Crystal	Symmetry	Case	Functional	Average volume per atom [Å³ per atom]	expt.
cubic MgTiAuCu intermetallic	F-43m	-	rVV10	16.4	-
rhombohedral NaPt2S3 (sodium platinum sulfide)	R-3m	-	r²SCAN	20.6	-
tetragonal GeO2 (germanium(IV) oxide)	I41/amd	-	HISS	10.1	GeO2 (P42/mnm): volume = 9.22 Å³/atom (diffraction)
8H-zinc monosulfide	-	-	optPBE-vdW	20.4	volume = 19.71 Å³/atom (8-layer polytype, diffraction)
two-layer pseudowollastonite (CaSiO3)	C2/c	-	GGA-PBEsol	13.1	volume = 13.27 Å³/atom (diffraction)
cubic dimagnesium silicide	-	-3.6% uniaxial strain along [001]	HSE	20.6	unstrained Mg2Si (Fm-3m): volume = 21.34 Å³/atom (diffraction)
orthorhombic RuNO2F6	Cmmm	at 6 GPa	LDA	10.3	-
hexagonal FeB (iron monoboride)	P-6m2	+1.5% biaxial strain in the (11-20) plane	MS-PBEl	8.2	unstrained FeB (Pnma): volume = 8.23 Å³/atom (300 K, diffraction)
trigonal HgO (mercury monoxide)	P3221	-	rVV10	17.1	HgO (Imm2): volume = 16.13 Å³/atom (diffraction)
cubic YScPtPd intermetallic	F-43m	-	GGA-PBEsol	19.0	-
Si3C	P-4m2	+1.6% biaxial strain in the (001) plane	r²SCAN	15.0	-
tetragonal Y2Ag3 intermetallic	I4/mmm	-	LDA	20.5	-
TaWCN	P-6m2	-	GGA-PBEsol	10.5	-
IrN2	P21/c	+2.4% biaxial strain in the (010) plane	r²SCAN	9.5	-
rhombohedral CsNdO2 (cesium neodymium oxide)	R-3m	at 2 GPa	r²SCAN	19.5	CsNdO2 (P63/mmc) at ambient pressure: volume = 20.03 Å³/atom (diffraction)
trigonal YBi3Se4F4	P3m1	-	r2SCAN+D3(BJ)	21.5	-